r2SCAN run on Cu2 S3 Se1 Sn1 Zn1 (P1) finished: heat of formation = -0.55 eV/atom
r2SCAN+rVV10 run on Bi2 S2 Se1 (R-3m) finished: heat of formation = -0.41 eV/atom
r2SCAN run on Ca1 Cl2 F2 Sr1 (P4/nmm) finished: heat of formation = -3.55 eV/atom
r2SCAN run on Au1 Ru1 Sc2 (Fm-3m) finished: heat of formation = -0.71 eV/atom
r2SCAN+rVV10 run on Bi3InSe6 (Pm) finished: heat of formation = -0.49 eV/atom
r2SCAN run on Li1 O4 Rb1 Zn3 (Cm) finished: heat of formation = -1.67 eV/atom
r2SCAN+rVV10 run on bis(pentafluorophenyl) telluride (C12TeF10) (P21) finished: heat of formation = -0.73 eV/atom
r2SCAN+rVV10 run on As1 Sc3 Te3 (I4132) finished: heat of formation = -1.47 eV/atom
r2SCANh run on Mg3 Ni1 O4 (Pm-3m) finished: heat of formation = -2.63 eV/atom
HSE06 run on Ba1 Fe2 O12 Se4 (P2/c) finished: heat of formation = -1.35 eV/atom
r2SCAN+rVV10 run on As1 Sb1 Se2 Te1 (R3m) finished: heat of formation = -0.16 eV/atom
r2SCAN run on Al4 Ba1 O8 Sr1 (P21) finished: heat of formation = -3.32 eV/atom
r2SCAN run on CuAl2-type iron digermanide finished: heat of formation = 0.10 eV/atom
r2SCAN run on Al1 Pt1 Ti1 (P63/mmc) finished: heat of formation = -0.98 eV/atom
r2SCAN run on Be1 Hg1 Se2 (I-42d) finished: heat of formation = -0.57 eV/atom
r2SCAN run on Ca4 K2 O21 Si8 (P-1) finished: heat of formation = -3.11 eV/atom
r2SCAN+U run on HoCrO4 (I41/amd) finished: heat of formation = -2.82 eV/atom
r2SCAN run on silver antimonate (AgSbO3) (C2/m) finished: heat of formation = -1.14 eV/atom
r2SCAN run on HfMoN2 (Pnma) finished: heat of formation = -1.26 eV/atom
r2SCAN run on Ge1 Pd3 (I4/mcm) finished: heat of formation = -0.42 eV/atom
HSE06 run on Cd2OS (I-42d) finished: heat of formation = -0.86 eV/atom
r2SCAN run on spinel ZnCr2Se4 finished: heat of formation = -0.87 eV/atom
r2SCAN run on As2 Ba1 (Pc) finished: heat of formation = -0.98 eV/atom
r2SCAN run on N2 Sc1 Zr2 (Immm) finished: heat of formation = -1.60 eV/atom
LAK run on Be1 P4 Si2 Zn1 (I-4) finished: heat of formation = -0.43 eV/atom
r2SCAN run on Al1 Gd3 O6 (Cmc21) finished: heat of formation = -3.64 eV/atom
r2SCAN+rVV10 run on Ba2ZnP2 (Ibam) finished: heat of formation = -1.11 eV/atom
r2SCAN run on V5Ge3B (P63/mcm), no spin finished: heat of formation = -0.50 eV/atom
r2SCAN run on Ti3Os (Fm-3m) finished: heat of formation = -0.42 eV/atom
r2SCAN run on Ca1 Ge1 N1 (P4/nmm) finished: heat of formation = -0.78 eV/atom
r2SCAN+rVV10 run on Sc2 Si1 (Pnma) finished: heat of formation = -0.67 eV/atom
r2SCAN+rVV10 run on manganese(II) telluride (MnTe) (F-43m) finished: heat of formation = -0.54 eV/atom [measured: MnTe (P63/mmc): formation enthalpy -111.3 kJ/mol (powder, 298 K, calorimetry)]